{"compound": "willemite-II Si3N4", "system": "at p = 16 GPa", "method": "DFT (r2SCAN)", "cell volume per atom [A^3/atom]": 9.1, "experimental value": "Si3N4 (P63/m) at ambient pressure: volume = 10.39 Å³/atom (200 K, diffraction)"}
{"compound": "WMo2Si6", "space_group": "C222", "system": "-1.6% uniaxial strain along [001]", "method": "DFT (r2SCAN)", "cell volume per atom [A^3/atom]": 13.2}
{"compound": "InCl", "space_group": "Cmcm", "method": "r2SCAN+rVV10", "cell volume per atom [A^3/atom]": 28.1, "experimental value": "InCl (P213): volume = 29.56 Å³/atom (diffraction)"}
{"compound": "AlB5N6", "space_group": "#189", "system": "under uniaxial strain of +1.5% in the [1-100] direction", "method": "DFT-LDA", "cell volume per atom [A^3/atom]": 9.4}